First-principles data

Calculations on Ti2W2S7Se [P3m1, no. 156] (-1.5% biaxial strain in the (0001) plane) with HSE06+D3(BJ) yield a calculated bandgap of 0.00 eV.

With GGA-PBEsol, we obtain for Cd2ZnMgTe2Se2 [Cm, no. 8] a formation energy of -0.59 eV atom⁻¹.

Calculations on BaPb2O3 [Immm] with r²SCAN yield a formation energy of -1.61 eV atom⁻¹.

Calculations on CdAg2GeSeTe3 [Cm, no. 8] with MACE-MPA-0 (machine-learned potential) yield a lowest ω_opt(Γ) (< 0 if imaginary) of 31.64 cm⁻¹.

Calculations on Al4InPAs4 [R3m, no. 160] (-1.5% uniaxial strain along [0001]) with OFR2 yield a strain energy per atom of 2.303 meV/atom and a uniaxial normal stress (compression negative) of -1.939 GPa.

Calculations on L21 AlRu2Nb (+0.8% uniaxial strain along [001]) with r2SCAN+SOC yield a DOS within ~0.2 eV of EF of 0.044 states/eV per atom, a strain energy per atom of 1.030 meV/atom and a uniaxial normal stress (compression negative) of 2.818 GPa.

With r²SCAN, we obtain for silicon dioxide (SiO2) [I-42d, no. 122] (+1% uniaxial strain along [110]) an atomic volume of 15.1 Å³ per atom. When unstrained SiO2 (P3221) is measured, the volume is 12.56 Å³/atom (diffraction).

Calculations on GaYAg2Se4 [I-4, no. 82] with GGA-PBEsol (remark: without LO-TO splitting) yield an ω_max(Γ) of 235 cm⁻¹.

With optB88-vdW, we obtain for MoW3S4O4 [Pm, no. 6] (-3% uniaxial strain along [100]) a strain energy per atom of 13.60 meV/atom and a uniaxial normal stress (compression negative) of -9.826 GPa.

With HSE, we obtain for ReK2RbO4 [I-4, no. 82] (-0.8% biaxial strain in the (001) plane) (remark: without LO-TO splitting) an ω_max(Γ) of 884 cm⁻¹.

With r2SCAN+rVV10, we obtain for FeCdSn2SbAs3 [Cm] (remark: not the ground state) a net spin moment of 0.49 Bohr magnetons per atom.

Calculations on MgCdZn3Se5 [R3m] with vdW-DF-cx yield a direction-averaged hole mass mh (harmonic mean) of 0.332 m_0.